Calculated properties

With optB88-vdW, we obtain for NiCo2RuSi8 [Cm, #8] (at 4 GPa) a DOS within ~0.4 eV of EF of 0.365 states/eV per atom.
With DFT-PBE, we obtain for ZnPb2Se3 [P-3m1, #164] (remark: doubtful) a DOS within ~0.2 eV of EF of 0.013 states/eV per atom.
With PBE+D3(BJ), we obtain for La3AgSiS7 [P63] (-1.5% biaxial strain in the (0001) plane) a hole effective mass (harmonic mean over directions) of 1.102 m₀.
With DFT (LDA), we obtain for H2CdGeO4 [Pm] an atomic volume of 8.6 Å³/atom.
With DFT-PBE, we obtain for AlGa5As6 [Cm, #8] ((001) biaxial strain, ε = +1.5%) a cell length a of 7.162 angstrom, a unit-cell edge length b of 12.41 angstrom, a length of lattice vector c of 7.025 angstrom, a crystal density of 4.667 g cm⁻³, a mean nearest-neighbour (NN) spacing of 2.496 angstrom and a shortest bond length from Al to its first coordination sphere of 2.485 angstrom.
Experiment gives TaYO4 (P2/c) an optical gap of 5.1 eV (at an unstated temperature, from absorption and luminescence, on a powder). With GW (G₀W₀@PBE), we obtain for TaYO4 [P-4m2, #115] a calculated electronic band gap of 3.80 eV.
Calculations on Nb2TiCN2 [P-3m1, #164] with LDA (VWN) yield a DOS within ~0.2 eV of EF of 0.438 states/eV per atom.
With DFT-PBE, we obtain for Cu3TaSe4 [P-43m] a GH of 21.26 GPa, a Young's modulus E in the Hill approximation of 52.46 GPa, a stiffness matrix element C11 of 71.14 GPa, a stiffness matrix element C12 of 13.68 GPa and a stiffness matrix element C44 of 17.35 GPa.
With PBE+U, we obtain for BiMn2SbO6 [R3] a maximum spin magnetic moment on a single atom of 4.000 μB.
With PET-OMat-S (machine-learned potential), we obtain for Co3Zr3Ge2Si [P-6, #174] an atomic volume of 15.3 Å³/atom.
With LDA (VWN), we obtain for CoFe2 [Fmmm, #69] a DOS within ~0.2 eV of EF of 0.960 states/eV per atom, an average band velocity magnitude at EF of 3.172 10⁵ m/s, a spin polarization near the Fermi level of -29.65 % and a maximum spin magnetic moment on a single atom of 2.431 μB.
With PET-OMat-S (machine-learned potential), we obtain for AlRu4NbTi2 [R-3m, #166] an atomic volume of 14.8 Å³/atom.
With DFT-PBE, we obtain for ZrPtS4 [P2/m] an electron effective mass of 0.43 m₀.
With PBE0, we obtain for AlYN2 [P3m1, #156] a calculated electronic band gap of 3.52 eV.
As measured, PdSe (P42/mbc) has a volume of 19.50 Å³/atom (153 K, diffraction). Calculations on PdSe [P42/m] with DFT-PBEsol yield an atomic volume of 19.5 Å³/atom.
In experiments on MnF2 (P42/mnm), the bulk modulus is 89.81 GPa (rutile, 298 K, adiabatic, Hill average from single-crystal elastic constants, ultrasonic pulse). Calculations on rutile MnF2 [P42/mnm] with DFT-PBEsol (remark: doubtful) yield a B0 of 97 GPa.